Crystal & Space group & Case & Theory & Remark & Theoretical smallest direct gap [eV] & expt. \\
\hline
Bi$_{3}$SbTe$_{6}$ & Pm & - & HSE06 & - & 0.588 & - \\
Rb$_{2}$PdC$_{2}$(11$\bar{2}$0) surface & P$\bar{3}$m1 & 5.3 Å thick film & revPBE & - & 0.847 & bulk Rb2PdC2 (P-3m1): smallest direct gap 2.77 eV (powder, diffuse reflectance) \\
hexagonal GaP & - & - & PBE+D3(BJ) & - & 1.442 & GaP (P63mc): band gap 2.19 eV (nanostructure, film, 10 K, photoluminescence excitation) \\
Re$_{3}$Se$_{4}$Cl & P$\bar{1}$ & atomically thin sheet, number of layers: 1 & r2SCAN+rVV10 & - & 1.495 & - \\
Ge$_{2}$BiSbTe$_{5}$ & Cm & - & LAK & doubtful: the gap is so narrow that the bands may be crossed or inverted & 0.204 & - \\
AsN & Cmc2$_{1}$ & - & rev-vdW-DF2 & - & 1.708 & - \\
zinc-blende AlN(110) surface & - & 9.2 Å thick film & PBE+D3(BJ) & - & 3.084 & AlN (F-43m): smallest direct gap 5.93 eV (film, spectroscopic ellipsometry) \\
3R-MoSe$_{2}$ & R3m & atomically thin sheet, layer count 3 & PBE+D3(BJ) & - & 1.396 & bulk MoSe2 (P63/mmc): smallest direct gap 1.47 eV (single crystal, optical absorption) \\
ZrSn3Se8 & P-3m1 & sheet, 1 layer & HSE06 & - & 0.876 & - \\
CuTeBr & Fddd & sheet, 2 layers & PBE+D3(BJ) & - & 1.020 & bulk CuTeBr (I41/amd): optical gap 1.4 eV (single crystal, 298 K, spectral reflectance) \\
CuPt-ordered Ga2PAs & R3m & (11-20) surface, 3.9 Å film & PW91 & - & 2.043 & GaP0.5As0.5 (alloy, F-43m): smallest direct gap 2.04 eV (polycrystal, 1e+17 carriers per cm³, 300 K, electroreflectance) \\
GeSb$_{2}$Se$_{2}$Te$_{2}$ & R3m & atomically thin sheet, number of layers: 1 & HSE03 & - & 1.143 & - \\